{"formula": "RaTiS3", "sg": "Cmc2_1, orthorhombic", "xc": "r²SCAN+rVV10", "net magnetic moment [μB per atom]": 0.00}
{"formula": "KRe3O2N4", "sg": "Cm, monoclinic", "xc": "HSE06 hybrid DFT", "calculated least direct gap [eV]": 2.31}
{"formula": "PdAlS2", "sg": "P2_1/m, monoclinic", "xc": "r2SCAN meta-GGA", "shear modulus [GPa]": 29, "Young's modulus [GPa]": 77}
{"formula": "Zn3InGaO6", "sg": "R3m, rhombohedral", "xc": "r2SCAN meta-GGA", "bulk modulus [GPa]": 167}
{"formula": "CaZnAs2", "sg": "Imm2", "xc": "r²SCAN+rVV10", "net magnetic moment [μB per atom]": 0.00}
{"formula": "Cu2MnFeS4", "sg": "I-42m", "xc": "r2SCAN meta-GGA", "density [g/cm³]": 4.00, "cohesive energy [eV/atom]": 3.94, "states at Fermi level [per eV per atom]": 0.554}
{"formula": "Na2Hg2O3", "sg": "Imm2, orthorhombic", "xc": "r2SCAN meta-GGA", "net magnetic moment [μB per atom]": 0.00}
{"formula": "LiPb2NbO5", "sg": "Pmm2, orthorhombic", "xc": "vdW-DF-cx", "formation energy [eV per atom]": -1.92}
{"formula": "calcite-type ScBO3", "sg": "R-3c", "xc": "r2SCAN meta-GGA", "net magnetic moment [μB per atom]": 0.00}
{"formula": "LiOsWO6", "sg": "P321, trigonal", "xc": "HSE06 hybrid DFT", "largest atomic moment [μB]": 1.24, "magnetisation [T]": 0.00, "lead of parallel spins over the best other order [meV per magnetic atom]": -133}
{"formula": "CaHf(BO3)2", "sg": "R-3, rhombohedral", "xc": "DFT (PBE)", "formation energy [eV per atom]": -2.95}
{"formula": "BaCu2As4", "sg": "I4/mmm, tetragonal", "xc": "r2SCAN meta-GGA", "net magnetic moment [μB per atom]": 0.00}
{"formula": "NaAs4O6Br", "sg": "C2/m, monoclinic", "xc": "r²SCAN+rVV10", "volume [Å³ per atom]": 16.9, "lab value": "NaAs4O6Br (Pnma): volume = 16.65 Å³/atom (diffraction)"}
{"formula": "Rb4SnSeCl4", "sg": "P2_1/m, monoclinic", "xc": "HSE06 hybrid DFT", "calculated least direct gap [eV]": 2.53}
{"formula": "BaCaBe4N4", "sg": "P4/nbm, tetragonal", "xc": "r²SCAN+rVV10", "formation energy [eV per atom]": -1.26}
{"formula": "ZnCr2O2Cl4", "sg": "Cm, monoclinic", "xc": "r2SCAN meta-GGA", "calculated band gap [eV]": 1.63}
{"formula": "BaMn2AsP", "sg": "I4mm, tetragonal", "xc": "r2SCAN meta-GGA", "volume [Å³ per atom]": 22.3}
{"formula": "KCuF4", "sg": "I4/mcm, tetragonal", "xc": "HSE06+D3", "calculated band gap [eV]": 4.26}
{"formula": "OsReO4", "sg": "P2_12_12, orthorhombic", "xc": "r2SCAN meta-GGA", "volume [Å³ per atom]": 10.3}
{"formula": "YMgPt2", "sg": "Fm-3m, cubic", "xc": "r2SCAN meta-GGA", "formation energy [eV per atom]": -1.06}
{"formula": "SnO", "sg": "P63cm", "xc": "optB86b-vdW", "net magnetic moment [μB per atom]": 0.00}
{"formula": "RaGa2Te4", "sg": "I-4", "xc": "HSE06 hybrid DFT", "calculated band gap [eV]": 2.38}
{"formula": "K3MnS4", "sg": "I-43m, cubic", "xc": "r2SCAN meta-GGA", "density [g/cm³]": 2.26, "energy above competing phases [meV/atom]": 91, "cohesive energy [eV/atom]": 3.27}
{"formula": "ThHfO4", "sg": "I4_1/amd, tetragonal", "xc": "r²SCAN+rVV10", "volume [Å³ per atom]": 12.6}